formula	space group	system	measured	theory	remark	calculated band gap [eV]
γ-P₃N₅	Imm2	-	P3N5 (amorphous): optical gap 5.1 eV (film, approximate value)	GLLB-SC	-	4.96
gamma TiAl	-	+1.2% shear strain between [001] and [110]	unstrained TiAl (phase not stated): band gap 0 eV (metallic, no gap)	PBEsol+DMFT	-	0.00
BiAlPAs	Cc	-	-	LDA	doubtful: the gap is so narrow that the bands may be crossed or inverted	0.06
ZnNi₂AuN	P4/mmm	-	-	HSE06	-	0.00
Mg₃Pt₆CoNi₂	C2/m	-	-	HSE03	-	0.00
Li₂Ga₂S₃Se	R3m	-	-	r2SCAN+D3(BJ)	-	0.00
Al₂BPAs₂	P3m1	-	-	HSE12s	-	1.09
hcp Ar	P6₃/mmc	at 4 GPa	Ar (Fm-3m) at ambient pressure: band gap 14.16 eV (limit of the j=3/2 exciton series)	r²SCAN	-	10.06